crystal  symmetry  system  functional  average volume per atom [Å³/atom]  experiment
InLa$_{2}$Se$_{4}$Cl  Pmc2$_{1}$  -  r²SCAN+rVV10  26.2  -
VCuCl$_{4}$  I-4  -  PBE  29.2  -
YPS  P2$_{1}$/m  nonmagnetic calculation  r2SCAN  19.7  -
cobalt trifluoride  R-3c  -  r2SCAN  12.0  volume = 12.09 Å³/atom (diffraction)
TaTeI3  C2/m  -  r²SCAN+D4  36.0  -
Bi$_{2}$RbIF$_{6}$  Imm2  -  r²SCAN+rVV10  22.0  -
NiMn2O6  Pnnm  -  r²SCAN+U  10.1  -
SrPdHfTe3  Cmcm, orthorhombic  -  r²SCAN+rVV10  26.9  -
AsOBr$_{3}$  Pnma  -  r²SCAN+D4  30.9  -
lithium tetrafluoroaluminate  P2$_{1}$/c  -  HSE06  9.9  -
Cd2AsBr  P-4m2  -  r2SCAN  31.0  -
FeNiPdPt  P42/mmc  -  r2SCAN  13.4  -
BaCs$_{2}$I$_{4}$  Cc  -  r²SCAN+rVV10  46.8  -
Sn$_{7}$Cu$_{2}$Ca$_{6}$  C2/m  -  r2SCAN  26.6  volume = 26.78 Å³/atom (293 K, diffraction)
Pd$_{3}$Gd$_{7}$  P6$_{3}$mc  -  PBE  27.8  volume = 27.07 Å³/atom (diffraction)
NbSbO  P4/nmm  -  r2SCAN  19.0  -
CsPbO$_{4}$C  P1  -  r2SCAN  17.6  -
RhNaRb$_{2}$F$_{6}$  Fm-3m  -  r2SCAN  15.2  volume = 15.31 Å³/atom (diffraction)
Co$_{3}$V$_{2}$TiSb$_{3}$  Imm2  -  PBE  16.7  -
Nb$_{2}$SrBa$_{2}$O$_{8}$  P2$_{1}$/c  -  r2SCAN  16.9  -
rubidium cadmium bromide  I4/mcm  -  r2SCAN  32.6  -
orthorhombic SnTi$_{3}$  -  -  r2SCAN  18.0  -
wurtzite LiBr  P63mc  -  r²SCAN+rVV10  24.5  LiBr (Fm-3m): volume = 20.81 Å³/atom (diffraction)
Os$_{2}$BaGe$_{2}$  I4/mmm  -  r²SCAN+rVV10  20.6  -